AlFe3GeSi (P4/mmm), (1+1) SL by TASK -> density of states within about 0.4 eV of the Fermi level 0.574 states/eV per atom
CuInSSe (Pm), (2+2) SL by PET-MAD-S 1.6 (machine-learned potential) -> volume 23 Å³ per atom
Sc3Ru2Fe (P4/mmm) by PBEsol -> density of states within about 0.4 eV of the Fermi level 0.989 states/eV per atom, spin polarisation near the Fermi level -42.60 %, largest spin moment on one atom 1.777 μB
CoFe6MnNi2Pd2 (Pm), (1+1) SL by HSE12 -> magnetic moment 2.2 μB per atom
rock-salt ZnS (Fm-3m) by PET-OMAD-S (machine-learned potential) -> volume 16 Å³ per atom; vs experimental value: ZnS (4-layer polytype, P63mc): volume = 19.81 Å³/atom (diffraction)
Ga2Mn2Se5, free-standing 2D crystal, parallel-stacked bilayer, Se on top of Ga by r2SCAN+rVV10 -> work function 4.1 eV
Cu4GaInMnZn (P4/mmm), (1+1) SL by PBEsol -> density 8.668 g/cm³, mean distance to the nearest neighbour 2.582 Å, lattice constant a 3.989 Å, lattice constant c 6.732 Å, mean distance from Ga to its 12 nearest neighbours 2.642 Å, mean distance from In to its 12 nearest neighbours 2.719 Å
Ti4GeBCP (P-6m2), 2 + 2 superlattice by vdW-DF -> computed band gap 0.0 eV
Pt2SnGeO2 (Pc), 2 + 2 superlattice by r²SCAN -> electron effective mass 0.29 electron masses
Y2CS (R3m) by HSE06 -> volume 19 Å³ per atom
Hf2GaB (R3m) by PET-OMat-S (machine-learned potential) -> shear modulus (Hill average) 57.14 GPa, Young's modulus (Hill average) 145.8 GPa, elastic constant C11 191.9 GPa, elastic constant C12 82.07 GPa, elastic constant C13 65.02 GPa, elastic constant C33 173.1 GPa
Ca2Pb2AsP (P4mm) by r²SCAN -> formation energy -0.8 eV per atom